Calculated properties

crystal & space group & case & method & remark & result & observed \\
\hline
Mn2ScO4 & Imma & (001) surface & DFT-r2SCAN & may be polar & γ_surf 1.0 J/m^2 & - \\
monoclinic Ti₈Na₃O₁₆ & Pm & - & DFT-r2SCAN & - & ΔHf -3.1 eV per atom & - \\
Pd8InSb2 & C2/m & (100) surface & DFT-r2SCAN & - & workfunction 4.7 eV & - \\
MgZn4Te5 & P3m1 & - & r2SCAN+rVV10 & - & mean atomic volume 29 Å³/atom & - \\
CsBi5Te8 & C2/m & - & r2SCAN+rVV10 & - & net spin moment 0.0 μB per atom & - \\
CaTe2O5 & P21/c & (100) surface & HSE06, as a correction to r2SCAN & - & EA (HSE06) 2.89 eV; HSE06 ionization potential 7.60 eV & - \\
(121)-oriented tetragonal AgPt₄ surface & I4/m & - & DFT-r2SCAN & - & γ_surf 1.5 J/m^2 & - \\
hexagonal vanadium monoarsenide & P6₃/mmc & - & r2SCAN+rVV10 & - & maximum on-site magnetic moment 1.53 μB; magnetization 0.00 T; Fermi-level spin polarization magnitude 0.00 %; FM stabilisation energy against the most favourable competing order -94 meV per magnetic atom & - \\
Zr5In2C3 & R-3m & (0001) surface & the study of adsorption in BEEF-vdW (on RPBE's structures) & - & Bayesian error estimate for the CO adsorption energy (BEEF-vdW) 0.25 eV & - \\
rhombohedral YLa₃O₆ & R3̄ & - & G0W0 from r2SCAN & - & calculated Eg,dir − Eg (G0W0, no excitonic effects) 0.03 eV & - \\
cubic sodium hexafluoroarsenate(V) & Fm3̄m & - & r2SCAN with spin-orbit coupling & - & linear spin-splitting coefficient at the conduction band minimum (r2SCAN) 0.00 eV Å; Rashba contribution to the spin texture at the conduction band edge (r2SCAN) 0.00 %; ΔE_valley (VBM, r2SCAN) 0.000 meV & - \\
(130)-oriented orthorhombic AlSiCN surface & Pmc2₁ & - & band alignment in G0W0 (on r2SCAN's bands) & - & ionization energy (G0W0) 5.62 eV; electron affinity from one-shot GW 2.25 eV & - \\
tetragonal AlIn₃P₄ & I4̄2m & - & derived from a search for surface states (r2SCAN+rVV10) & may differ on a face or cut of like energy & surface-to-bulk band gap ratio (semilocal DFT) 87 % & - \\
(013)-oriented orthorhombic Zn₇Pt₄La₃ surface & Immm & - & DFT-r2SCAN & perhaps lowered by a distortion & γ_surf 1.1 J/m^2 & - \\
(310)-oriented anti-Th3P4-type Bi₃Nd₄ surface & - & - & DFT-r2SCAN & - & r²SCAN ΔE_ads(H) -1.053 eV; DFT-r2SCAN CO adsorption energy -3.12 eV; difference in adsorption energy (H minus CO) at the r2SCAN level 2.07 eV & - \\
1T-ZrS2 & P-3m1 & (0001) surface & r2SCAN+rVV10 & - & valence band maximum below the vacuum level 6.8 eV & ZrS2 (P-3m1): ionisation energy 6.9 eV (single crystal, (001) face, photoemission threshold) \\
tetragonal niobium monoarsenide & I4₁md & - & DFT-r2SCAN & - & degree of elongation of the equilibrium particle shape 1; flatness of the crystal's equilibrium form 1.022; percentage of total facet area from the dominant form in the equilibrium morphology 28 %; average surface energy γ_avg of the Wulff particle 2.00 J/m^2; E_f of a 5 nm nanoparticle -0.521 eV per atom; Wulff crystal sphericity 0.97 & - \\
(001)-oriented tetragonal Nb₅Ba₂O₉ surface & P4/mmm & - & DFT-PBEsol & - & γ_surf 1.1 J/m^2 & - \\
orthorhombic Zn₂BaO₃ & Immm & - & DFT-HSE06 & - & calculated direct band gap 3.75 eV & - \\
tetragonal SnAg₂Lu₂ & P4/mbm & - & DFT-r2SCAN & - & net spin moment 0.0 μB per atom & - \\
orthorhombic Ag₃AsSe₄ & Pmn2₁ & Pd atom occupying an Ag lattice site & the study of a defect (r2SCAN+rVV10, against HSE06's band edges) & - & E_f(defect) at EF = (EV + EC)/2 for the most favorable chemical potentials 0.90 eV & - \\
8H-SiC & P63mc & B on C's site & r2SCAN, against HSE06's band edges & - & donor transition level below the conduction band minimum 2.28 eV; deepest defect level measured from the nearest band edge 0.90 eV; acceptor CTL w.r.t. VBM 0.90 eV; classical barrier for nonradiative carrier capture 1.55 eV; acceptor-related photoluminescence band maximum ħω_max 1.43 eV & - \\
tetragonal Zr₂H₃ & P4₂/mcm & - & DFT-r2SCAN & - & mass density 5.67 g/cm³; decomposition energy ΔEd (compound minus competing phases) 8 meV per atom; energy of cohesion 4.24 eV per atom; DOS at the Fermi level 0.20 per eV per atom & - \\
rhombohedral Ti₁₆Zn₁₅PbO₄₈ & R3 & - & r2SCANh & - & calculated energy band gap 2.9 eV & - \\
rhombohedral aluminium monosulfide & R3̄m & - & r2SCAN+rVV10 & - & hole polaron level above the VBM 0.53 eV; EST (hole) 0.05 eV & - \\
triclinic SnIn₁₄MgO₂₄ & P1̄ & - & DFT-HSE06 & - & calculated energy band gap 2.7 eV & - \\
MoSI & F-43m & (511) surface & DFT-r2SCAN & may be polar & γ_surf 0.4 J/m^2 & - \\
tetragonal NiRb₂O₂ & I4/mmm & - & r2SCAN+U+rVV10 & - & B0 33 GPa & - \\
tetragonal ZnCd₂MgTe₄ & I4̄ & - & r2SCANh & - & net spin moment 0.0 μB per atom & - \\
InGaTe & Cmcm & - & r2SCAN+rVV10 & - & mass density 5.84 g/cm³; decomposition energy ΔEd (compound minus competing phases) 88 meV per atom; energy of cohesion 2.93 eV per atom; DOS at the Fermi level 0.21 per eV per atom & - \\
AgTe2 & Pa-3 & - & r2SCAN+rVV10 & - & mass density 7.15 g/cm³; decomposition energy ΔEd (compound minus competing phases) 10 meV per atom; energy of cohesion 2.76 eV per atom; DOS at the Fermi level 0.59 per eV per atom & - \\
tetragonal SnZn₂Hf & P4/mmm & - & r2SCAN+rVV10 & - & mass density 10.12 g/cm³; decomposition energy ΔEd (compound minus competing phases) 9 meV per atom; energy of cohesion 3.63 eV per atom; DOS at the Fermi level 0.30 per eV per atom & - \\